Within DFT (r2SCAN), SrMg2Bi2 [P-3m1] is found to have a heat of formation of -0.76 eV atom⁻¹.
orthorhombic lanthanum hafnium fluoride LaHf2F11 [#72] was studied in r2SCAN+rVV10, where its heat of formation equals -4.21 eV atom⁻¹.
Within DFT (r2SCAN), tetragonal intermetallic Fe6CoAl [#123] is found to have a heat of formation of -0.14 eV atom⁻¹.
monoclinic intermetallic Ba2Hg3Sn [#8] was studied in r2SCAN+rVV10, where its heat of formation equals -0.67 eV atom⁻¹.
triclinic Ca2TiSnSi2O10 [#2] was studied in hybrid DFT (HSE06), where its heat of formation equals -2.88 eV atom⁻¹.
tetragonal scandium hafnium silicide ScHf5Si4 [#83] was studied in DFT (r2SCAN), where its heat of formation equals -0.82 eV atom⁻¹.
Li3SbSe4 [Pmn21] was studied in r2SCANh, where its heat of formation equals -0.93 eV atom⁻¹.
Within DFT (r2SCAN), CuIn2AsS2 [I-4m2] is found to have a heat of formation of -0.52 eV atom⁻¹.
Within DFT (r2SCAN), L12 FePd3 is found to have a heat of formation of -0.16 eV atom⁻¹. In experiments on it, the formation enthalpy is -63.99 kJ/mol (high-temperature direct synthesis calorimetry).
HfZr3C2 [R-3m] was studied in DFT (r2SCAN), where its heat of formation equals -0.75 eV atom⁻¹.
hexagonal lithium tantalum oxide LiTaO2 [#194] was studied in r2SCAN+rVV10, where its heat of formation equals -2.63 eV atom⁻¹.
Within hybrid DFT (HSE06), orthorhombic magnesium tin nitride is found to have a heat of formation of -0.36 eV atom⁻¹.
Within DFT (r2SCAN), monoclinic sodium tantalum oxide Na3Ta12O31 [#6] is found to have a heat of formation of -2.98 eV atom⁻¹.
Within DFT (r2SCAN), trigonal intermetallic FeCo5 [#164] is found to have a heat of formation of -0.07 eV atom⁻¹.
orthorhombic potassium zinc scandium telluride KZnScTe3 [#63] was studied in r2SCAN+rVV10, where its heat of formation equals -1.16 eV atom⁻¹.
Within DFT (r2SCAN), monoclinic intermetallic MgAg3Ga [#14] is found to have a heat of formation of -0.08 eV atom⁻¹.
Within r2SCAN+rVV10, monoclinic barium lead cerium oxide Ba2PbCeO6 [#14] is found to have a heat of formation of -2.76 eV atom⁻¹.
Bi3Sb [R3m] was studied in r2SCAN+rVV10, where its heat of formation equals 0.00 eV atom⁻¹.
monoclinic barium gallium arsenide BaGa2As2 [#14] was studied in r2SCAN+rVV10, where its heat of formation equals -0.81 eV atom⁻¹.
Within DFT (r2SCAN), hexagonal intermetallic Zr10In3Bi3 [#189] is found to have a heat of formation of -0.43 eV atom⁻¹.
rhombohedral iron cobalt germanide Fe6CoGe [#166] was studied in DFT (r2SCAN), where its heat of formation equals -0.08 eV atom⁻¹.
CaSc2Au3 [P4/mmm] was studied in DFT (r2SCAN), where its heat of formation equals -0.85 eV atom⁻¹.
tetragonal intermetallic Pd14GaSn [#123] was studied in DFT (r2SCAN), where its heat of formation equals -0.25 eV atom⁻¹.
monoclinic calcium neodymium germanide Ca3Nd2Ge4 [#14] was studied in DFT (r2SCAN), where its heat of formation equals -0.86 eV atom⁻¹.